DFT results

tetragonal Os$_{3}$RuTi$_{2}$Ge$_{2}$ [P4/nmm]; DFT-r2SCAN; volume 14.0 Å³/atom
Ba2NiC2Te [P2/c]; r²SCAN+rVV10; volume 27.9 Å³/atom
triclinic IrCo$_{3}$Sr$_{4}$O$_{12}$ [P1]; r²SCAN+U; volume 12.0 Å³/atom
orthorhombic LiO$_{2}$; r²SCANh; volume 9.0 Å³/atom [measured: volume 9.61 Å³/atom (diffraction)]